DFT results

| formula | space group | theory | result | experimental value |
|---|---|---|---|---|
| NaSn2As2 | R-3m | isotropic Eliashberg theory in PBEsol | superconducting transition temperature from isotropic Eliashberg theory 1.7 K | superconducting temperature 1.3 K (by resistivity and specific heat, on single crystals) |
| BiBr3 (bismuth tribromide) | Immm | r²SCAN+D4 | conduction-band effective mass 0.18 m_0 | - |